HSE06@PBE predicts that monoclinic SnGe₃AsS₂Cl [Pm] has a calculated lowest direct bandgap of 1.058 eV. DFT (PBEsol) predicts that monoclinic Fe₆CoNiB₈ [Pm] has a calculated energy band gap of 0.00 eV. DFT (PBEsol) predicts that orthorhombic LaTh₃Zn₂ [Fmm2] has a density of electronic states g(E) within roughly 0.4 eV on either side of the Fermi level of 1.173 states/eV per atom. SevenNet-0 (machine-learned potential) predicts that tetragonal Y₃InPN₃ [P4/mmm] has a Debye temperature ΘD from the average sound velocity of 441.8 K. r2SCAN+rVV10 gives the orthorhombic ordered W₀.₅Mo₀.₅ (010) surface [Cmmm] (11.2 Å slab) a work function Φ of 4.74 eV. DFT (PBEsol) predicts that tetragonal ordered Ti₀.₅Zr₀.₅O₂ [I4₁/a] has a lattice parameter a of 4.949 Å, a unit cell dimension c of 10.41 Å, a mass per unit volume of 5.288 g cm⁻³, a mean nearest-neighbor separation of 1.895 Å and an average distance from Zr to its 8 nearest neighbors of 2.195 Å. Experimentally, Ti0.5Zr0.5O2 (orthorhombic, Pbcn) has a density of 5.15 g/cm³ (theoretical density from unit cell). PBE0@PBE predicts that the rhombohedral ordered AlP₀.₅Sb₀.₅ (112̄0) surface [R3m] (16.6 Å slab) has a calculated lowest direct bandgap of 2.183 eV. PBE0@PBE gives orthorhombic ordered Sn₀.₅Si₀.₅O₂ [Cmmm] a calculated energy band gap of 4.78 eV. DFT (PBE) predicts that trigonal Ba₃CdTa₂O₉ [P3̄m1] has a lattice parameter a of 5.950 Å and a unit cell dimension c of 7.358 Å. As measured, it has a = 5.88, c = 7.21 Å (powder XRD). PET-MAD-S 1.6 (machine-learned potential) predicts that rhombohedral Hf₅C₂N₃ [R3̄m] has a Voigt–Reuss–Hill shear modulus of 154.6 GPa, a Hill Young's modulus EH of 375.6 GPa, a C11 of 418.7 GPa, a C12 of 108.4 GPa, a C13 of 133.8 GPa and a C33 of 383.1 GPa. DFT (PBEsol) gives substitutional Pb in body-centered tetragonal Sn [I4/mmm] (Pb doping level: 6.25%) (remark: doubtful) a density of electronic states g(E) within roughly 0.4 eV on either side of the Fermi level of 0.505 states/eV per atom. DFT (PBE) gives the tetragonal TaTiRu₂ (110) surface [P4/mmm] (4.4 Å slab) a density of electronic states g(E) within roughly 0.2 eV on either side of the Fermi level of 0.805 states/eV per atom. RPBE gives the (0001) surface of InCu3O2 [R-3m] (6.5 Å film) an ionisation energy of 4.52 eV. DFT (PBEsol) gives monoclinic Al₅GaP₃As₃ [Cm] a formation energy per atom of -0.47 eV/atom. DFT (PBE) predicts that monoclinic Ag₃Cu₂Cl₅ [C2/m] has a formation energy per atom of -0.54 eV/atom. MACE-MPA-0 (machine-learned potential) predicts that orthorhombic HgIrO₃ [Cmcm] has a formation energy per atom of -0.64 eV/atom. DFT (PBE) gives a freestanding sheet of W₂Mo₂Se₆TeS (remark: doubtful) an ionisation energy of 5.20 eV. DFT (PBE) gives monoclinic ordered PdSi₀.₂₅Ge₀.₇₅ [Pm] (remark: doubtful: it includes the strain energy of another functional's geometry) an E_mix (ref. PdSi and PdGe, both Pnma) of 4.712 meV atom⁻¹. DFT (PBE) predicts that the tetragonal WMoGe₂Si₂ (110) surface [P4mm] (7.0 Å slab) has a work function Φ of 4.29 eV. PBE0 gives MgO a calculated largest energy gap near the Fermi level of 6.937 eV and a calculated energy gap between occupied and unoccupied states of 6.937 eV. Experiment gives MgO (Fm-3m) a band gap of 7.7 eV (rock salt). PBE+D3(BJ) gives substitutional Sn on the In site (site 2 of 2) in gamma-InSe (on 1 of 14 sublattice sites) a lattice parameter a of 4.052 Å, a unit cell dimension c of 24.92 Å, a ⟨dNN⟩ (dopant site, 4-fold coordination) of 2.785 Å and an atomic volume change ΔΩ/Ω0 of 0.751 %. revPBE gives normal spinel NiAl₂O₄ (remark: doubtful: it includes the strain energy of another functional's geometry) a formation energy per atom of -2.06 eV/atom. Experimentally, it has a formation enthalpy of -1915.9 kJ/mol (298 K). HSE06 hybrid DFT gives a freestanding sheet of 1T-HfSe₂ (N = 2 layers) an ionisation energy of 5.97 eV. PET-OMAD-S (machine-learned potential) predicts that substitutional Pb on the Bi site in tetragonal LuNiBi [I4̄m2] (-1% biaxial strain in the (001) plane, 1/8 doping) has a substitution energy E_sub of 0.43 eV. LAK gives the tetragonal AgInSe₂ (110) surface (8.8 Å slab) (remark: doubtful: it includes the strain energy of another functional's geometry) a surface energy γ of 0.39 J/m^2. DFT (PBE) predicts that neutral antisite Se on the As sublattice (6-fold site) in a sheet of As₂Se₃ (As-rich limit, 30-atom supercell) (remark: doubtful) has an energy of formation of 1.40 eV. vdW-DF-cx gives Ta substituting for Nb in NbWS2Se2 [P-6m2] (1 in 4) (remark: doubtful: it includes the strain energy of another functional's geometry) a substitution energy E_sub of 0.11 eV. HSE06@PBE gives a freestanding sheet of rhombohedral ordered AlSe₀.₅S₀.₅ [R3m] (N = 4 layers) (remark: doubtful) an E_vac − E_CBM of 3.80 eV. DFT (PBEsol) gives substitutional Sc on the Ti site in tetragonal Ti₂WAl₉ [P4/mmm] (on 1 of 4 sublattice sites) a lattice parameter a of 3.994 Å, a unit cell dimension c of 11.70 Å, a ⟨dNN⟩ (dopant site, 12-fold coordination) of 2.839 Å and an atomic volume change ΔΩ/Ω0 of 1.529 %. PBE+D3(BJ) predicts that trigonal SbI₃ has an average volume per atom of 40.4 Å3/atom. When it is measured, the volume is 42.20 Å³/atom (diffraction). r2SCAN meta-GGA gives a neutral N vacancy in wurtzite BN (B-rich limit, 48-atom supercell) an energy of formation of 5.54 eV. SevenNet-0 (machine-learned potential) predicts that a neutral Sn vacancy (site 2 of 2) in monoclinic PdAuSn₈ [C2] (30-atom cell, chemical potentials of the pure elements) has an energy of formation of 0.36 eV.